{"formula": "LiAg2GaF6", "sg": "P21/c, monoclinic", "xc": "G0W0 with the Bethe-Salpeter equation (from r2SCAN)", "computed E_g^opt (G0W0+BSE) [eV]": 4.55, "lowest zero-momentum exciton energy E_X (G0W0/BSE) [eV]": 4.55, "computed binding energy of the exciton associated with the optical gap [eV]": 1.16}
{"formula": "chalcopyrite ZnGeP2", "sg": "I-42d", "measured": "band gap 2.2 eV", "xc": "G0W0 with the Wannier-Mott model (from r2SCAN)", "remark": "estimated for the indirect exciton, with the direct one at 2.08 eV, and with the binding by the Wannier-Mott model", "computed E_g^opt (G0W0+BSE) [eV]": 1.97}
{"formula": "Dy4O5S", "sg": "P-3m1, trigonal", "xc": "G0W0 with the Bethe-Salpeter equation (from r2SCAN)", "remark": "estimated for the indirect exciton, with the direct one at 4.80 eV; 4f levels left out", "computed E_g^opt (G0W0+BSE) [eV]": 4.68}
{"formula": "Dy2NCl3", "sg": "Pbcn, orthorhombic", "xc": "G0W0 with the Bethe-Salpeter equation (from r2SCAN)", "remark": "4f levels left out", "computed E_g^opt (G0W0+BSE) [eV]": 4.80, "lowest zero-momentum exciton energy E_X (G0W0/BSE) [eV]": 4.86, "computed binding energy of the exciton associated with the optical gap [eV]": 0.80}
{"formula": "Rb2Zn2O3", "sg": "C2/m, monoclinic", "xc": "G0W0 with the Bethe-Salpeter equation (from r2SCAN)", "computed E_g^opt (G0W0+BSE) [eV]": 3.26, "lowest zero-momentum exciton energy E_X (G0W0/BSE) [eV]": 3.26, "computed binding energy of the exciton associated with the optical gap [eV]": 0.40}
{"formula": "Ga2S3", "sg": "I-42d, tetragonal", "measured": "Ga2S3 (monoclinic, Cc): band gap 3.05 eV (single crystal, 300 K, thermoreflectance)", "xc": "G0W0 with the Wannier-Mott model (from r2SCAN)", "remark": "with the binding by the Wannier-Mott model", "computed E_g^opt (G0W0+BSE) [eV]": 3.07}
{"formula": "LiN3O4·2H2O", "sg": "C2/c, monoclinic", "xc": "G0W0 with the Bethe-Salpeter equation (from r2SCAN)", "computed E_g^opt (G0W0+BSE) [eV]": 3.40, "lowest zero-momentum exciton energy E_X (G0W0/BSE) [eV]": 3.46, "computed binding energy of the exciton associated with the optical gap [eV]": 3.25}
{"formula": "MgGa2SiP4", "sg": "Pmn21, orthorhombic", "xc": "G0W0 with the Wannier-Mott model (from r2SCAN)", "remark": "with the binding by the Wannier-Mott model", "computed E_g^opt (G0W0+BSE) [eV]": 2.42, "lowest zero-momentum exciton energy E_X (G0W0/BSE) [eV]": 2.42}
{"formula": "Mg3WN4", "sg": "I-42m, tetragonal", "xc": "G0W0 with the Bethe-Salpeter equation (from r2SCAN)", "remark": "estimated for the indirect exciton, with the direct one at 4.42 eV", "computed E_g^opt (G0W0+BSE) [eV]": 4.18}
{"formula": "Zn2SiO4", "sg": "Pbca", "measured": "Zn2SiO4 (willemite, R-3): band gap 5.4 eV", "xc": "G0W0 with the Bethe-Salpeter equation (from r2SCAN)", "computed E_g^opt (G0W0+BSE) [eV]": 5.13, "lowest zero-momentum exciton energy E_X (G0W0/BSE) [eV]": 5.14, "computed binding energy of the exciton associated with the optical gap [eV]": 0.52}
{"formula": "Al4Sb3As", "sg": "P-43m, cubic", "xc": "G0W0 with the Wannier-Mott model (from r2SCAN)", "remark": "estimated for the indirect exciton, with the direct one at 1.82 eV, and with the binding by the Wannier-Mott model", "computed E_g^opt (G0W0+BSE) [eV]": 1.69}
{"formula": "CaAl2ThO6", "sg": "P21/m, monoclinic", "xc": "G0W0 with the Bethe-Salpeter equation (from r2SCAN)", "computed E_g^opt (G0W0+BSE) [eV]": 7.02, "lowest zero-momentum exciton energy E_X (G0W0/BSE) [eV]": 7.12, "computed binding energy of the exciton associated with the optical gap [eV]": 0.46}
{"formula": "Li2MgBr4", "sg": "Fmmm", "xc": "G0W0 with the Bethe-Salpeter equation (from r2SCAN)", "remark": "estimated for the indirect exciton, with the direct one at 5.91 eV", "computed E_g^opt (G0W0+BSE) [eV]": 5.81}
{"formula": "cubic BaF2", "sg": "Fm-3m, cubic", "measured": "band gap 11.0 eV (cubic fluorite)", "xc": "G0W0 with the Bethe-Salpeter equation (from r2SCAN)", "remark": "estimated for the indirect exciton, with the direct one at 9.27 eV", "computed E_g^opt (G0W0+BSE) [eV]": 9.16}
{"formula": "C4H2BN", "sg": "R3m, rhombohedral", "xc": "G0W0 with the Wannier-Mott model (from r2SCAN)", "remark": "estimated for the indirect exciton, with the direct one at 5.19 eV, and with the binding by the Wannier-Mott model", "computed E_g^opt (G0W0+BSE) [eV]": 4.63}
{"formula": "H2SiCO", "sg": "P4/m, tetragonal", "xc": "G0W0 with the Bethe-Salpeter equation (from r2SCAN)", "computed E_g^opt (G0W0+BSE) [eV]": 6.51, "lowest zero-momentum exciton energy E_X (G0W0/BSE) [eV]": 6.57, "computed binding energy of the exciton associated with the optical gap [eV]": 0.65}
{"formula": "Na2WO4", "sg": "Fd-3m, cubic", "xc": "G0W0 with the Bethe-Salpeter equation (from r2SCAN)", "computed E_g^opt (G0W0+BSE) [eV]": 5.50, "lowest zero-momentum exciton energy E_X (G0W0/BSE) [eV]": 5.50, "computed binding energy of the exciton associated with the optical gap [eV]": 2.37}
{"formula": "Ca9CdO10", "sg": "Cmmm, orthorhombic", "xc": "G0W0 with the Bethe-Salpeter equation (from r2SCAN)", "computed E_g^opt (G0W0+BSE) [eV]": 3.97, "computed binding energy of the exciton associated with the optical gap [eV]": 0.35}
{"formula": "PdSe2O5", "sg": "C2/c, monoclinic", "xc": "G0W0 with the Bethe-Salpeter equation (from r2SCAN)", "computed E_g^opt (G0W0+BSE) [eV]": 1.84, "lowest zero-momentum exciton energy E_X (G0W0/BSE) [eV]": 1.84, "computed binding energy of the exciton associated with the optical gap [eV]": 1.13}
{"formula": "LiIn5Se8", "sg": "F-43m, cubic", "xc": "G0W0 with the Wannier-Mott model (from r2SCAN)", "remark": "with the binding by the Wannier-Mott model", "computed E_g^opt (G0W0+BSE) [eV]": 0.85}
{"formula": "tetragonal scheelite BiVO4", "sg": "I41/a, tetragonal", "xc": "G0W0 with the Bethe-Salpeter equation (from r2SCAN)", "computed E_g^opt (G0W0+BSE) [eV]": 3.19, "lowest zero-momentum exciton energy E_X (G0W0/BSE) [eV]": 3.25, "computed binding energy of the exciton associated with the optical gap [eV]": 0.31}
{"formula": "NdTiSbO6", "sg": "P-1, triclinic", "xc": "G0W0 with the Bethe-Salpeter equation (from r2SCAN)", "remark": "4f levels left out", "computed E_g^opt (G0W0+BSE) [eV]": 4.20, "lowest zero-momentum exciton energy E_X (G0W0/BSE) [eV]": 4.20, "computed binding energy of the exciton associated with the optical gap [eV]": 0.52}
{"formula": "Sc2S3", "sg": "Fddd, orthorhombic", "measured": "band gap 2.8 eV", "xc": "G0W0 with the Wannier-Mott model (from r2SCAN)", "remark": "with the binding by the Wannier-Mott model", "computed E_g^opt (G0W0+BSE) [eV]": 2.44, "lowest zero-momentum exciton energy E_X (G0W0/BSE) [eV]": 2.47}
{"formula": "PbSn2O6", "sg": "P42/mnm, tetragonal", "xc": "G0W0 with the Wannier-Mott model (from r2SCAN)", "remark": "with the binding by the Wannier-Mott model", "computed E_g^opt (G0W0+BSE) [eV]": 1.74, "lowest zero-momentum exciton energy E_X (G0W0/BSE) [eV]": 1.74}